DFT results

r2SCAN predicts that the Rb-Cu-Au compound Rb14Cu30Au15 (#123) has a volume of 22.5 Å³ per atom.
PBEsol predicts that hafnium tantalum tungsten carbide (HfTaW2C) (#123) has a volume of 15.1 Å³ per atom.
r2SCAN+U gives copper technetium oxide (CuTcO4) (#152) a volume of 16.6 Å³ per atom.
r2SCAN gives CaMgPtO4 (Pnma) a volume of 11.2 Å³ per atom.
HSE06 predicts that Lu5AlTeO12 (C2) has a volume of 12.3 Å³ per atom.
r2SCAN predicts that LiWN2 (P63/mmc) has a volume of 9.6 Å³ per atom.
r2SCAN+rVV10 predicts that orthorhombic silver metaniobate (#57) has a volume of 12.1 Å³ per atom. As measured, it has a volume of 12.15 Å³/atom (292 K, diffraction).
r2SCAN predicts that ordered VFe2Ge0.5Si0.5 (#166) has a volume of 11.5 Å³ per atom.
r2SCAN gives HMo4N2 (#164) a volume of 10.5 Å³ per atom.
r2SCAN+U gives CaFe2Na3O12P3 (#2) a volume of 11.6 Å³ per atom.
r2SCAN+U gives Mo2O11P2 (#8) a volume of 13.5 Å³ per atom. As measured, Mo2O11P2 (Pnma) has a volume of 13.79 Å³/atom (diffraction).
vdW-DF3-opt2 predicts that Pt3Se3Te (#160) has a volume of 20.9 Å³ per atom.